Calculated properties

| crystal | space group | case | method | remark | computed energy gap [eV] | expt. |
|---|---|---|---|---|---|---|
| C | Fd-3m, #227 | - | HSE06 hybrid DFT | - | 5.49 | band gap = 5.48 eV (diamond, 0 K) |
| In3GaTe2Se2 | P3m1, #156 | +1.6% biaxial strain parallel to (0001) | HSE06@PBE | doubtful: a single step from semilocal orbitals may not be sound here | 0.29 | - |
| CoAg | P-6m2 | -3% uniaxial strain along [11-20], other dimensions held | WC | - | 0.00 | - |
| 1T-HfS2 | - | -2% biaxial strain parallel to (0001) | r2SCAN meta-GGA | - | 0.83 | unstrained HfS2 (P-3m1): band gap = 1.96 eV (indirect) |
| ferroelectric LiTaO3 | R3c | started as Cc | PBE0@PBE | - | 6.26 | band gap = 4.7 eV |
| wolframite-type InNbO4 | - | - | HSE06@PBE | - | 5.21 | - |
| Pb2BeS2Se | P3m1, #156 | - | PW91 | - | 0.00 | - |
| GaAl3N4 | Pmm2, #25 | - | GW (G₀W₀@PBEsol) | - | 4.54 | Al0.75Ga0.25N (alloy, wurtzite, P63mc): band gap = 5.25 eV (film, 300 K, deep-UV photoluminescence) |
| Sn2PtSe6 | P-3m1, #164 | +1.2% [11-20] uniaxial strain | PBE+D3(BJ) | - | 0.00 | - |
| NaLaZr2O6 | Pmma, #51 | +1.2% biaxial strain parallel to (010) | r2SCAN meta-GGA | - | 4.14 | - |
| BaSr2Sn3O9 | P4/mmm | +0.8% uniaxial strain along [110] | mBJ | - | 2.50 | - |
| Cs2RbInF6 | Fm-3m, #225 | -1.5% [111] uniaxial strain | r2SCANh | - | 7.34 | - |
| SnSi4C5 | I-4m2 | +1.5% biaxial strain in the (001) plane, other dimensions held | PBE0 | - | 2.73 | - |
| NiPtAg2Au4 | P4/mmm, #123 | - | PW91 | - | 0.00 | - |
| Co2RhNiP2 | P-62m, #189 | +1% [0001] uniaxial strain | DFT (PBE) | - | 0.00 | - |
| Hf3ZrO8 | C2/m | - | r2SCANh | - | 5.34 | - |
| Cd3ZnTe2Se2 | Cmm2 | -0.5% biaxial strain in the (010) plane | PBE0@PBE | - | 1.92 | - |
| cubic perovskite RbZnF3 | - | - | PW91 | - | 3.72 | - |
| In3NPAs | P3m1, #156 | +3% biaxial strain parallel to (0001) | r2SCAN+D3(BJ) | - | 0.00 | - |
| WSSe | - | 2D form | HSE06@PBE | - | 2.13 | - |
| Ga2AlPAs2 | I-4m2, #119 | - | GW (G₀W₀@PBEsol) | - | 1.92 | - |
| Ca2SnTeO6 | C2/m, #12 | +1.5% biaxial strain parallel to (001) | HSE06@PBE | - | 2.04 | - |
| BaGaGeH | P3m1 | - | HSE06+D3(BJ) | - | 0.71 | - |
| TaNb2C3 | Cm | - | MS2 | - | 0.00 | - |
| ZnHgCl4 | P-4m2, #115 | - | PBE+D3(BJ) | - | 2.27 | - |
| LaScO3 | P3m1, #156 | - | HSE03 | - | 4.93 | LaScO3 (Pnma): band gap = 6.0 eV (onset of optical conductivity) |
| InCu3O2 | Pmma, #51 | pressure: 8 GPa | DFT (PBE) | - | 0.00 | - |
| HfSiTe | - | 2D form, isotropic in-plane strain of +1% | r2SCAN meta-GGA | - | 0.00 | - |
| SrZrO3 | Pm-3m, #221 | lattice parameters set to SrTiO3 values | HSE06 hybrid DFT | - | 5.28 | - |
| Mo3WSe8 | Pmm2 | +0.75% biaxial strain in the (010) plane | DFT-LDA | - | 0.68 | - |
| Sb2Se3 | - | sheet | r2SCAN+D3(BJ) | - | 0.79 | - |
| AlGa3P4 | P-43m, #215 | lattice parameters set to AlIn3P4 values | DFT (PBEsol) | - | 0.74 | - |